Formula & Symmetry & Method & V/N [A^3/atom] & experiment \\
\hline
tistarite (titanium(III) oxide) & - & DFT-PBE & 10.5 & volume = 10.53 Å³/atom (diffraction) \\
NiAs-type chromium monotelluride & P6$_3$/mmc, no. 194 & DFT-PBEsol & 21.3 & volume = 21.31 Å³/atom (diffraction) \\